Calculated properties

CdHg4STe4 in Cm by PBEsol → average nearest-neighbor distance around Hg (CN = 4) 2.761 Å, average nearest-neighbor distance around Cd (CN = 4) 2.800 Å
TiMo3N4 in P-3m1 by LDA → lattice parameter a 2.820 Å, cell length c 11.13 Å
1T-PtTe2, substitutional arsenic on the tellurium site, on 1 of 18 sublattice sites by LDA → average DOS within approximately ±0.4 eV of the Fermi level 0.359 states/eV per atom
(010)-oriented monoclinic ZrO2 surface, slab thickness = 10.5 Å by PBE → average nearest-neighbor distance ⟨dNN⟩ 2.047 Å, slab thickness d between the centres of the outermost atoms 9.482 Å, minimum interatomic distance 1.931 Å
Nb4TeS3Se4, 2D sheet by PBE (remark: doubtful: it includes the strain energy of another functional's geometry) → formation energy per atom -0.83 eV/atom
La in I4/mmm, Sr substituting for La, 1 in 36 by r2SCAN → average DOS within approximately ±0.4 eV of the Fermi level 1.498 states/eV per atom
trigonal Hg3SeTe2 in P3m1, no. 156, neutral mercury antisite on the tellurium site (site 2 of 2), 24 atoms/cell by PBE+D3(BJ) → calculated E_LUMO − E_HOMO 0.059 eV
(010)-oriented monoclinic ordered Sb2S1.5Te1.5 surface in C2/m, no. 12, slab thickness = 4.1 Å by revPBE → EA 3.13 eV
(010)-oriented orthorhombic In2GaSb3 surface in Imm2, no. 44, slab thickness = 20.3 Å by LDA → ionization potential 4.57 eV
monoclinic In2Ga2SSe3 in Cm, no. 8, 2D sheet, 1-layer by r²SCAN+D3(BJ) → average electron effective mass 0.18 m_0
(100)-oriented tetragonal AgO4I surface in I-42m, no. 121, slab thickness = 13.0 Å by r2SCAN → ionization potential 6.86 eV
(010)-oriented monoclinic Li2VMoO4 surface in C2/m, no. 12, slab thickness = 4.1 Å by PBEsol (remark: doubtful) → largest atomic spin magnetic moment 0.387 Bohr magnetons
WGe2 in I4/mmm, (110) surface, 4.7 Å film by RPBE → electron work function 4.27 eV
rutile-type MnF2 by LAK → largest atomic spin magnetic moment 4.602 Bohr magnetons [experimental value: ordered moment 5.04 μB (for Mn, the spin part alone, by magnetic x-ray diffraction)]
L12 Fe3Pt in Pm-3m, no. 221, substitutional manganese on the iron site, Mn doping level: 4.17% by PBEsol → lattice parameter a 3.675 Å, average bond length at the dopant site (12 nearest neighbors) 2.625 Å, relative change in mean atomic volume 0.596 %
ordered Mg0.5Zn0.5O, (11-20) slab, around 8 Å thick, {110} surface in the parent cubic setting, substitutional Ni on the outermost Mg sites by PBE → magnetic moment per atom 0.20 Bohr magnetons per atom
rhombohedral In2AlGaO6 in R3, no. 146 by PBE → formation energy per atom -1.92 eV/atom
(100)-oriented orthorhombic Rb2S3 surface in Cmc21, no. 36, slab thickness = 7.6 Å by PBE → average nearest-neighbor distance ⟨dNN⟩ 2.566 Å, slab thickness d between the centres of the outermost atoms 6.788 Å, minimum interatomic distance 2.081 Å
tetragonal ordered Sc0.5In0.5N in I41/amd, no. 141 by PW91 → formation energy per atom -0.98 eV/atom
hexagonal ordered W0.75Mo0.25Te2 in P-6m2, no. 187, substitutional vanadium on the tungsten site (site 2 of 2), on 1 of 9 sublattice sites by rev-vdW-DF2 (remark: doubtful: the moment doesn't fit the electron count, so bands are partly filled on this k-mesh) → total spin moment per cell 0.624 Bohr magnetons, largest atomic spin magnetic moment 0.331 Bohr magnetons
hexagonal Ti3Co3Ge2Si in P-6, no. 174, substitutional arsenic on the germanium site (next to 3 Co and 6 Ti), As doping level: 16.7% by PBE → average DOS within approximately ±0.4 eV of the Fermi level 0.768 states/eV per atom
rhombohedral InSbSe3 in R3m, no. 160, 2D sheet, 2 layers thick by LDA (remark: doubtful) → ionization potential 5.89 eV
tetragonal In7As6Sb in I-4m2, no. 119, neutral indium vacancy (site 4 of 4), 28 atoms/cell by r2SCAN → mean outward displacement of first-shell atoms from the defect site -0.534 Å, displacement d_max of the most displaced host atom 0.739 Å
(11-20)-oriented rhombohedral Hf3ZrCN3 surface in R3m, no. 160, slab thickness = 4.9 Å by PBE → average nearest-neighbor distance ⟨dNN⟩ 2.185 Å, slab thickness d between the centres of the outermost atoms 3.305 Å, minimum interatomic distance 2.095 Å
trigonal CuGaOS in P3m1, no. 156 by PBEsol+D3(BJ) → average DOS within approximately ±0.2 eV of the Fermi level 0.311 states/eV per atom
(010)-oriented monoclinic PtPdSi2 surface in P21/m, no. 11, slab thickness = 7.2 Å by PBE → average nearest-neighbor distance ⟨dNN⟩ 2.399 Å, slab thickness d between the centres of the outermost atoms 5.326 Å, minimum interatomic distance 2.356 Å
HfV2TiO8 in Cmm2 by PBE (remark: doubtful) → largest atomic spin magnetic moment 1.173 Bohr magnetons
rhombohedral ordered CdSe0.5Te0.5 in R3m, no. 160 by MACE-MPA-0+D3(BJ) (machine-learned potential) → formation energy per atom -0.45 eV/atom
hexagonal ReO3 in P6322, no. 182, substitutional niobium on the rhenium site, doped with 16.7% niobium and biaxially strained by +1.5% in the (0001) plane by PBEsol → lattice parameter a 4.920 Å, cell length c 4.461 Å, average bond length at the dopant site (6 nearest neighbors) 1.972 Å, relative change in mean atomic volume 1.429 %
(100)-oriented tetragonal ZrGeO4 surface in I-4m2, no. 119, slab thickness = 3.9 Å by PBEsol (remark: doubtful: it includes the strain energy of another functional's geometry) → γ_surf 0.77 J/m²
(100)-oriented orthorhombic AgAuS surface in Cmcm, no. 63, slab thickness = 8.9 Å by PBEsol → calculated band-gap energy 1.07 eV
C, 2D sheet by PBE → electron work function 4.25 eV